With DFT (LDA), we obtain for Si a Voigt–Reuss–Hill shear modulus of 61.28 GPa, a Hill Young's modulus EH of 150.6 GPa, an elastic tensor component C11 of 154.2 GPa, an elastic tensor component C12 of 61.68 GPa, an elastic tensor component C44 of 73.95 GPa and a ν (Hill average) of 0.229. As measured, it has a shear modulus of 66.5 GPa, a Young's modulus of 162 GPa, a C11 of 166 GPa (diamond, ultrasonic wave propagation), a C12 of 63.94 GPa (300 K), a C44 of 79.51 GPa (298 K) and a Poisson's ratio of 0.23 (substrate).
With DFT (r2SCAN), we obtain for the (11-20) surface of WMo6 [R-3] (11.7 Å film) an electronic DOS in a window of about ±0.2 eV centered on the Fermi energy of 0.648 states/eV per atom.
Calculations on elpasolite Cs2LiYCl6 [Fm-3m] with HSEsol yield a calculated largest eigenvalue gap in the neighborhood of the Fermi level of 6.291 eV and a calculated E_LUMO − E_HOMO of 6.291 eV. As measured, it has a band gap of 7.5 eV (estimate from optical spectroscopy).
With PET-MAD-S 1.6 (machine-learned potential), we obtain for the ordered Ge0.5Si0.5O2 (010) surface [Cmmm] (9.2 Å thin film) a surface energy per unit area of 1.33 J/m^2.
With DFT-PBEsol, we obtain for the B3N2P (11-20) surface [P3m1] (8.3 Å thin film) a surface energy per unit area of 0.59 J/m^2.
With DFT-PBE, we obtain for RuLuB4 [Pbam] a cell length a of 5.912 Å, a lattice parameter b of 11.43 Å, a unit-cell parameter c of 3.504 Å, a crystal density of 8.958 g cm⁻³, an average nearest-neighbor distance of 1.966 Å and a minimum atomic pair distance r_min of 1.723 Å.
Calculations on half-Heusler ZrCoSb [F-43m] with DFT-PBE yield a max. Γ phonon freq. (computed cell) of 246.5 1/cm.
Calculations on the KCl (001) surface (12.5 Å thin film) with DFT (LDA) yield a calculated minimum direct band gap of 5.037 eV. In the lab, bulk KCl (Fm-3m) shows a band gap of 8.7 eV (single crystal, direct).
Calculations on a neutral Ag vacancy in AgAl6 [C2/m] (28-atom cell, Al-rich) with DFT-PBEsol yield a formation energy E_f of 0.83 eV.
With DFT-PBE, we obtain for the CuLiHBr (11-20) surface [R3m] (3.8 Å thin film) an IP of 5.27 eV.
Calculations on the AlInAsSb (11-20) surface [R3m] (8.6 Å thin film) with DFT (LDA) yield an IP of 5.13 eV.
Calculations on a neutral boron monovacancy in LaBC [I4mm] (24-atom supercell) with DFT-PBEsol yield an electronic DOS in a window of about ±0.4 eV centered on the Fermi energy of 0.486 states/eV per atom.